Simulation summary

compound; space group; system; functional; remark; result; expt.
HgAg₂GeSe₂Te₂; Fmm2; (110) surface plane, 15.3-Å-thick slab; r2SCAN+rVV10; -; VBM depth below vacuum 5.32 eV; -
GaInSc₄N₆; Pm; O incorporated on the N sublattice (next to 1 In and 5 Sc), 1 out of 12; HSE06; doubtful: it includes the strain energy of another functional's geometry; substitution energy -2.12 eV; -
Si₄CSn₂Ge; Cm; -; HSE06; -; D(E) averaged from about 0.4 eV below to about 0.4 eV above E_F 0.133 states/eV per atom; -
ScPdAu4; C2/m; (010) surface, 12.9 Å film; HSE06; -; D(E) averaged from about 0.2 eV below to about 0.2 eV above E_F 0.344 states/eV per atom; -
SnSe; I4/m; Cu substituting for Sn, 1 in 12; PBEsol; -; substitution energy 1.13 eV; -
AlLa₆Sb₂; -; (101̄0)-cut slab, thickness ≈ 7 Å, indices referred to the ordered cell, Lu substituted for the outermost La; EV93; -; E_vac − E_F 2.81 eV; -
PtNb₄; Fmmm; (100) surface plane, 3.4-Å-thick slab; r²SCAN; doubtful; D(E) averaged from about 0.2 eV below to about 0.2 eV above E_F 1.131 states/eV per atom; -
Co-åkermanite (CoCa₂Si₂O₇); -; -; HSE06; -; "calculated width of the largest electronic gap close to E_F 4.363 eV; calculated energy of the lowest unoccupied state relative to the highest occupied state 4.363 eV; largest atomic spin magnetic moment 2.603 μB"; ordered moment = 3.1 μB (melilite (averaged tetragonal structure), single crystal, for Co, 2 K, single-crystal neutron diffraction)